When the hafnium ruthenium titanium oxide HfRuTi$_{2}$O$_{8}$ [P2, No. 3] is calculated with PBE, the atomic volume is 12 Å3/atom. We ran PBE on BePb$_{2}$S$_{2}$Se [P3m1, No. 156] and found that its atomic volume is 28 Å3/atom. When antimony sulfoiodide [Pnma, No. 62] (started as Pnma) is calculated with PBE+D3(BJ), the atomic volume is 29 Å3/atom. Experimentally, it has a volume of 29.49 Å³/atom (diffraction). When the sodium beryllium antimonide NaBeSb [P6$_{3}$/mmc, No. 194] is calculated with SevenNet-0+D3(BJ) (machine-learned potential), the atomic volume is 22 Å3/atom. Experiment gives NaBeSb (P63/mmc) a volume of 23.10 Å³/atom (diffraction). When W4GeSi7 [Amm2] (at 4 GPa) is calculated with r2SCAN, the atomic volume is 13 Å3/atom. We ran GFN1-xTB (tight binding) on AlGa3N4 [Pm] and found that its atomic volume is 13 Å3/atom. When the cadmium mercury sulfide Cd$_{3}$HgS$_{4}$ [P3m1, No. 156] is calculated with r2SCAN, the atomic volume is 26 Å3/atom. We ran MACE-MPA-0 (machine-learned potential) on Ba2LaCu2TlO7 [Pmm2] (+1% uniaxial strain along [001]) and found that its atomic volume is 15 Å3/atom. We ran MACE-MPA-0 (machine-learned potential) on the scandium indium nitride ScInN$_{2}$ [Pmm2, No. 25] (+1.5% biaxial strain in the (001) plane) and found that its atomic volume is 12 Å3/atom. We ran LDA on NiHgF3 [Pm-3m] (no spin) and found that its atomic volume is 12 Å3/atom. When Si [Ia-3] is calculated with PBE, the atomic volume is 18 Å3/atom. When it is measured, the volume is 18.26 Å³/atom (diffraction). When the indium gallium aluminum phosphide InGaAlP$_{3}$ [Imm2, No. 44] (-2% biaxial strain in the (001) plane) is calculated with GFN1-xTB (tight binding), the atomic volume is 23 Å3/atom.